DFT results

* rock-salt erbium antimonide (Fm-3m, #225), under biaxial strain of +2% in the (111) plane: PBE magnetic moment 1.3 μB per atom
* In2GaAs3 (Imm2, #44), under biaxial strain of +2% in the (001) plane: PBE (remark: without LO-TO splitting) highest optical phonon frequency at Γ 231 cm^-1
* VWO5 (Cc, #9): vdW-DF formation energy from the elements -2.4 eV/atom
* Pt4GeV (P-6m2), +2.4% biaxial strain in the (0001) plane: r²SCAN (remark: doubtful: the average over energy may be far from the value at the Fermi level itself, and can even change the other way) density of states within about 0.2 eV of the Fermi energy 0.825 states/eV per atom
* Zr2NbHfSi4 (Pm, #6): PET-OMat-S (machine-learned potential) lowest zone-center optical phonon frequency (negative if imaginary) 126.8 cm^-1
* calcite-type cadmium carbonate, under biaxial strain of -1.2% in the (10-10) plane: PBE mean atomic volume 12 Å3/atom; vs measured: unstrained CdCO3 (R-3c): volume = 11.39 Å³/atom (diffraction)
* Mo2S3Se (P3m1): PET-OMat-S (machine-learned potential) (remark: doubtful: it includes the strain energy of another functional's geometry) formation energy from the elements -0.8 eV/atom
* fluorite-type Al2Cu (Fm-3m, #225): PBE formation energy from the elements -0.1 eV/atom; vs measured: Al2Cu (I4/mcm): formation enthalpy = -9.75 kcal/mol (298 K)
* ordered Zr0.5Ti0.5O2 (Pc, #7), under biaxial strain of -3.6% in the (010) plane: PBEsol computed direct band gap 2.903 eV; vs measured: unstrained Zr0.5Ti0.5O2 (alloy, Pbcn): band gap = 3.65 eV (diffuse reflectance at room temperature)
* BiP3Se2Te4 (Imm2, #44): PW91 computed VBM–CBM gap 0.0 eV
* ordered Sr0.5Ca0.5FeO3 (P4/mmm, #123), under biaxial strain of -1.5% in the (100) plane: PBE c 7.511 Å, ρ 5.102 g/cm3, average nearest-neighbor distance 2.040 Å, distance from calcium to the closest atom in its first coordination shell 2.616 Å, maximum first-shell bond length around calcium 2.696 Å, perpendicular strain ε_⊥ along the (100) normal 1.118 %
* Sn4PtTe10 (P-3m1, #164): PET-OMAD-S (machine-learned potential) (remark: doubtful: it includes the strain energy of another functional's geometry) formation energy from the elements -0.2 eV/atom